Computed values

GeSi2O6 (C222), -1.5% biaxial strain in the (001) plane by DFT (PBEsol) => lattice constant a 5.066 Å, lattice constant b 8.913 Å, lattice constant c 5.773 Å, density 2.864 g/cm³, mean distance to the nearest neighbour 1.627 Å, shortest distance from O to its first shell of neighbours 1.611 Å
MoVS2Te2 (No. 156), uniaxial [1-100] strain of +1.5% by PBE+D3(BJ) => lattice constant a 3.364 Å, lattice constant c 12.72 Å, density 6.266 g/cm³, mean distance to the nearest neighbour 2.485 Å, shortest distance from S to its first shell of neighbours 2.333 Å, longest distance from S to its first shell of neighbours 2.431 Å
InGaTe2 (I4/mcm) by DFT (PBEsol) => lattice constant a 8.262 Å, lattice constant c 6.679 Å, density 6.407 g/cm³, mean distance to the nearest neighbour 2.828 Å, shortest distance from In to its first shell of neighbours 3.339 Å, longest distance from In to its first shell of neighbours 3.471 Å
K4PbI6 (No. 55) by DFT (PBEsol) => lattice constant a 9.886 Å, lattice constant b 20.01 Å, lattice constant c 4.511 Å, density 4.188 g/cm³, mean distance to the nearest neighbour 3.348 Å, shortest distance from Pb to its first shell of neighbours 3.211 Å
CdZn2O3 (Cm), +2.25% uniaxial strain along [100] by DFT (PBE) => lattice constant a 12.77 Å, lattice constant b 3.356 Å, lattice constant c 7.976 Å, density 5.837 g/cm³, mean distance to the nearest neighbour 2.034 Å, shortest distance from O to its first shell of neighbours 1.970 Å
Li2TaNbO6 (P4/m) by DFT (PBE) => lattice constant a 5.420 Å, lattice constant c 3.940 Å, density 5.506 g/cm³, mean distance to the nearest neighbour 2.064 Å, shortest distance from Li to its first shell of neighbours 2.398 Å, longest distance from Li to its first shell of neighbours 2.398 Å
HfNbAlC (No. 164), uniaxial [0001] strain of +3% by r2SCAN meta-GGA => lattice constant a 3.164 Å, lattice constant c 14.54 Å, density 8.178 g/cm³, mean distance to the nearest neighbour 2.398 Å, shortest distance from Hf to its first shell of neighbours 2.235 Å, longest distance from Hf to its first shell of neighbours 2.235 Å
corundum-type indium sulfide by DFT (PBE) => lattice constant a 6.664 Å, lattice constant c 17.89 Å, density 4.719 g/cm³, mean distance to the nearest neighbour 2.594 Å; vs experiment: a = 6.561, c = 17.57 Å (diffraction); In2S3 (I41/amd): density 4.63 g/cm³